Simulation summary

* B2 ScRu (space group Pm-3m): RPBE V/N 17 Å3/atom [experiment: volume = 16.43 Å³/atom (diffraction)]
* FeNi2O4 (space group Fd-3m): MACE-MPA-0 (machine-learned potential) V/N 10 Å3/atom
* alpha-MnSO4: PBE+U V/N 13 Å3/atom [experiment: volume = 12.09 Å³/atom (diffraction)]
* orthorhombic Nb3WO8 (space group Immm, No. 71), at 20 GPa: PET-MAD-S 1.6 (machine-learned potential) V/N 11 Å3/atom
* cubic BeO (space group F-43m, No. 216), -0.8% (111) biaxial strain: DFT-PBE V/N 7 Å3/atom [experiment: unstrained BeO (P63mc): volume = 6.90 Å³/atom (diffraction)]
* orthorhombic ZrSnSe4 (space group Cmmm, No. 65), at 3 GPa: DFT-PBEsol V/N 25 Å3/atom
* monoclinic ZrHfSiO6 (space group P2, No. 3): CHGNet 0.3.0+D3(BJ) (machine-learned potential) V/N 21 Å3/atom
* rhombohedral PbSc2ZrO6 (space group R32, No. 155), at 12 GPa: DFT-PBEsol V/N 12 Å3/atom